Fe1 Mg2 (Cmcm) by HSE06 hybrid DFT → net spin moment 0.92 μB per atom
Co2 Ir1 Si3 (P4/mmm), cell parameters taken from Ru2IrSi3 by LDA (VWN) → net spin moment 0.13 μB per atom
Mg3 O4 V1 (P2/c), biaxially strained by -1.2% in the (100) plane by r²SCAN0 → net spin moment 0.00 μB per atom
Cu1 Gd1 O1 Se1 (P4/nmm), +2.25% axial strain along [100] at fixed cross-section by AM05+U → net spin moment 1.75 μB per atom
Fe2RuZn3 (P4/mmm) by AM05 → net spin moment 0.87 μB per atom
hexagonal Mn3Ge, biaxially strained by +2.4% in the (0001) plane by DFT (PBEsol) → net spin moment 1.13 μB per atom; vs measured: unstrained Mn3Ge (D0_22, I4/mmm): saturation moment per atom = 0.23 μB (298 K, composition Mn3.4Ge)
NiPtBr6 (R-3) by optB86b-vdW (remark: not the ground state) → net spin moment 0.26 μB per atom
Cu2 Ni1 O4 Zr1 (P2/m) by r2SCAN meta-GGA → net spin moment 0.25 μB per atom
Fe5Ga (C2/m), +2.4% uniaxial strain along [010] by optB88-vdW → net spin moment 1.88 μB per atom
Cr2FeAl (Pmmm), +1.2% biaxial strain in the (001) plane by DFT (PBEsol) (remark: doubtful) → net spin moment 0.24 μB per atom
Al1 Co3 Ni2 (P3m1) by r2SCAN meta-GGA → net spin moment 1.05 μB per atom
Co8 Pt1 Rh1 (P4/m) by optB88-vdW → net spin moment 1.45 μB per atom
Ac1 Cu1 F6 (C2/m) by HSE06 hybrid DFT → net spin moment 0.00 μB per atom
Ba1 Cl6 Ir1 (R-3m) by r²SCAN+SOC → net spin moment 0.09 μB per atom
EuC2 (I4/mmm), +3% biaxial strain in the (001) plane by r2SCAN meta-GGA → net spin moment 2.29 μB per atom; vs measured: unstrained EuC2 (C2/c): saturation moment per atom = 2.233 μB (ceramic, 2.5 K, vibrating sample magnetometry up to 14 T)
Mo1 Pt1 S2 Te2 (P3m1) by MVS → net spin moment 0.38 μB per atom